compound & space group & system & experiment & theory & remark & result \\
\hline
Zn4SnGeSi2N8 & P1 & - & - & PW91 & - & hole mass (harmonic mean over directions) 0.626 m_e; energy of mixing from Zn2GeSiN4 and Zn2SnSiN4 in the Pc structure 1.020 meV/atom \\
Al3GaZn2O8 & R-3m & - & - & SevenNet-0 (machine-learned potential) & - & bulk modulus 182 GPa \\
Sn2Cd2AsP3 & C2 & - & - & r²SCAN+D3(BJ) & doubtful: it includes the strain energy of another functional's geometry & energy of mixing from CdSnP2 and CdSnAs2 in the I-42d structure 2.159 meV/atom \\
PbSnTe2 & P4/mmm & - & - & r²SCAN+rVV10 & - & bulk modulus 46 GPa \\
LiCuIn4 & I422 & - & - & MACE-MPA-0 (machine-learned potential) & without LO-TO splitting & highest zone-center phonon frequency 346 cm-1 \\
Ca4SiI3Br & P-43m & - & - & HSE06 & doubtful: it includes the strain energy of another functional's geometry & energy of mixing from Ca4SiBr4 and Ca4SiI4 in the P-43m structure -8.414 meV/atom \\
hcp Pd(10-10) surface & - & 9.4 Å thick layer & - & PBEsol & - & density of states within about 0.2 eV of the Fermi level 1.659 states/eV per atom \\
AlInO3 & C2/m & - & - & PBEsol & - & density 5.325 g/cm³; mean distance to the nearest neighbour 1.843 Å; lattice constant a 12.84 Å; lattice constant b 3.172 Å; lattice constant c 5.926 Å; β of the conventional cell 101.2 ° \\
In3P2As(100) surface & I-4m2 & 6.4 Å thick layer & - & PBEsol+D3 & - & ionization energy 5.06 eV \\
3R-MoSe2 & - & sheet, 5 monolayers & - & PET-OMat-S+D3(BJ) (machine-learned potential) & - & cleavage energy 0.53 J/m2 \\
In4Ga6ScAlN12 & Cm & - & - & mBJ & doubtful & hole mass (harmonic mean over directions) 0.600 m_e \\
Zn6S5Te & P3m1 & substitutional Cl on the S site (site 4 of 5), 1 out of 20 & - & PBEsol & doubtful: the moment doesn't fit the electron count, so bands are partly filled on this k-mesh & net spin moment of the cell 0.503 μB; largest spin moment on one atom 0.020 μB \\
Cu5Co4Si3 & P-43m & - & - & PBE & - & volume 13.3 Å³/atom \\
PtNiAl2 & Pmn21 & (100) surface, 8.2 Å film & - & PET-OMAD-S (machine-learned potential) & - & surface energy 1.77 J/m2 \\
In3Ag4Au & P-6m2 & substitutional Cd on the In site (next to 12 In), 1 out of 12 & - & PBEsol & - & lattice constant a 3.031 Å; lattice constant c 19.62 Å; mean distance from the doped site to its 12 nearest neighbours 3.227 Å; change in volume per atom -0.349 % \\
CsK3F4 & Pm-3m & - & - & rSCAN & - & computed band gap 5.70 eV \\
GaRu2P(100) surface & P21 & 14.3 Å thick layer & - & LAK & doubtful: it includes the strain energy of another functional's geometry & surface energy 1.81 J/m2 \\
InGaScAlO6 & Cm & - & - & PBE & - & highest zone-centre vibration of the computed cell 716.1 cm⁻¹ \\
KO3Br(11-20) surface & R3m & 12.1 Å thick layer & - & HSE06 & - & computed smallest direct gap 5.782 eV \\
NiPtGeSi(010) surface & Pmc21 & 5.9 Å thick layer & - & PBEsol & - & density of states within about 0.2 eV of the Fermi level 0.489 states/eV per atom \\
CuAg3SO & R3m & - & - & MACE-MPA-0 (machine-learned potential) & - & formation energy -0.20 eV/atom \\
Rb2ClI & P4/mmm & - & - & r²SCAN+rVV10 & - & computed band gap 3.93 eV \\
RuAlBiTiO6 & R3 & - & - & PBE & - & density 6.984 g/cm³; mean distance to the nearest neighbour 1.964 Å; lattice constant a 5.140 Å; lattice constant c 14.99 Å; mean distance from Ru to its 6 nearest neighbours 2.167 Å; mean distance from Al to its 6 nearest neighbours 1.934 Å \\
tetragonal WCaO4 & - & - & volume 13.02 Å³/atom (298 K, diffraction) & PET-OMAD-S (machine-learned potential) & - & volume 12.8 Å³/atom \\
CaAsTe3 & R-3 & sheet, 2 monolayers & - & LDA & - & ionization energy 5.79 eV \\
Nb2Ti3C2N3 & R3m & substitutional W on the Nb site (next to 3 C and 3 N), 16.7% W-doped & - & PBE & - & density of states within about 0.4 eV of the Fermi level 0.377 states/eV per atom \\
PtCoSi4 & P4/mmm & substitutional Fe on the Co site, 1 out of 4 & - & LDA & - & density of states within about 0.4 eV of the Fermi level 0.262 states/eV per atom \\
Lu4S5O & C2 & (100) surface, 9.8 Å film & - & HSE06+D3(BJ) & - & computed band gap 3.55 eV \\
VTaN2(11-20) surface & P-6m2 & 8.5 Å thick layer & - & r²SCAN & - & net magnetic moment 0.17 μB/atom \\
Cd2MgC3N6 & C2/m & - & - & PET-MAD-S 1.6 (machine-learned potential) & - & transverse speed of sound in a polycrystal 2.783 km/s; elastic Debye temperature 402.5 K \\
CoMgO2 & Pc & - & - & r²SCAN & - & largest spin moment on one atom 2.322 μB \\
brucite MgH2O2 & - & sheet, 1 layer thick & - & PBEsol+D3 & - & computed smallest direct gap 4.020 eV \\